Within GGA-PBEsol, CdSe2O5 in C2/c is found to have a unit-cell parameter a of 8.092 Å, a lattice parameter b of 11.34 Å, a c-axis lattice parameter of 5.934 Å, a crystal density of 4.852 g/cc, a mean nearest-neighbour distance of 1.776 Å and a cell angle beta (conventional cell) of 118.2 °. Measurements on it find a = 8.024, b = 11.319, c = 6.02 Å (on the paper's own axes).
Within PBE+D3(BJ), WMoS2Se2 in P3m1 is found to have a unit-cell parameter a of 3.219 Å and a c-axis lattice parameter of 12.51 Å.
Within LDA, B4 Y1 in P4/mbm, no. 127 is found to have a unit-cell parameter a of 7.013 Å and a c-axis lattice parameter of 3.960 Å. In the lab, it shows a = 7.098, c = 4.018 Å (UB4 type, 298 K).
Within r²SCAN, Pb replacing Au in Au2 Ge1 Sc2 Sn1 in P$\bar{4}$m2, no. 115 (x_Pb = 12.5%) is found to have a unit-cell parameter a of 4.543 Å, a c-axis lattice parameter of 6.456 Å, an average of the 8 shortest interatomic distances from the doping site of 3.000 Å and a ΔV/V (per-atom volumes) of 3.918 %.
I replacing Te in Te2 Zr1 in P$\bar{3}$m1, no. 164 (doped with 12.5% iodine and biaxially strained by +1% in the (0001) plane) was studied in PBE+D3(BJ), where its unit-cell parameter a equals 3.904 Å, its c-axis lattice parameter equals 6.604 Å, its average of the 3 shortest interatomic distances from the doping site equals 2.962 Å and its ΔV/V (per-atom volumes) equals 1.322 %.
Within GGA-PBEsol, Nb1 Pt2 in Immm, no. 71 is found to have a unit-cell parameter a of 2.787 Å, a lattice parameter b of 3.951 Å, a c-axis lattice parameter of 8.452 Å, a crystal density of 17.23 g/cc, a mean nearest-neighbour distance of 2.783 Å and a shortest nearest-neighbor distance of 2.780 Å. Experiment gives Nb1 Pt2 (Immm) a = 2.801, b = 3.951, c = 8.459 Å (diffraction, on the paper's own axes).
Within GGA-PBE, S2 Se1 Zn3 in Cm, no. 8 is found to have a unit-cell parameter a of 14.52 Å, a lattice parameter b of 3.915 Å and a c-axis lattice parameter of 9.344 Å.
Within GGA-PBEsol, CuAu-ordered GaInP2 in P-4m2 is found to have a unit-cell parameter a of 3.988 Å and a c-axis lattice parameter of 5.690 Å.
Within GGA-PBEsol, Ge1 Hf1 O8 Si1 Sn1 in Imm2, no. 44 is found to have a unit-cell parameter a of 6.417 Å, a lattice parameter b of 6.523 Å, a c-axis lattice parameter of 5.999 Å, a crystal density of 6.957 g/cc, a mean nearest-neighbour distance of 1.865 Å and an average distance from Si to its 6 nearest neighbors of 1.831 Å.
Within rev-vdW-DF2, rhombohedral graphite (C) in R-3m is found to have a unit-cell parameter a of 2.466 Å and a c-axis lattice parameter of 9.974 Å. In the lab, it shows a = 2.46, c = 10.03 Å (graphite 3R).
Within GGA-PBE, Zn replacing Ga in Ga1 Sb1 in P3m1, no. 156 (1 of 18 replaced) is found to have a unit-cell parameter a of 4.371 Å, a c-axis lattice parameter of 7.200 Å, an average of the 4 shortest interatomic distances from the doping site of 2.646 Å and a ΔV/V (per-atom volumes) of -0.970 %.
Within GGA-PBE, C substituting for N (next to 1 Ga and 3 In) in InGa3Al2N6 in P3m1 (16.7% C) is found to have a unit-cell parameter a of 3.226 Å, a c-axis lattice parameter of 16.20 Å, an average of the 4 shortest interatomic distances from the doping site of 2.128 Å and a ΔV/V (per-atom volumes) of 0.898 %.
Hf1 O4 Ti1 in P2$_{1}$/m, no. 11 was studied in GGA-PBEsol, where its unit-cell parameter a equals 5.624 Å, its lattice parameter b equals 3.349 Å and its c-axis lattice parameter equals 7.187 Å.
Within GGA-PBEsol, Al substituting for Ge in Zn2SnGeO6 in R3 (1 in 4) is found to have a unit-cell parameter a of 5.146 Å, a c-axis lattice parameter of 13.62 Å, an average of the 6 shortest interatomic distances from the doping site of 1.928 Å and a ΔV/V (per-atom volumes) of -0.248 %.
Within PBE+D3(BJ), ZrSeTe in P3m1 is found to have a unit-cell parameter a of 3.801 Å and a c-axis lattice parameter of 6.345 Å.
Within GGA-PBEsol, Li2IrGa in F-43m is found to have a unit-cell parameter a of 5.921 Å, a crystal density of 8.824 g/cc, a mean nearest-neighbour distance of 2.564 Å and a shortest nearest-neighbor distance of 2.564 Å.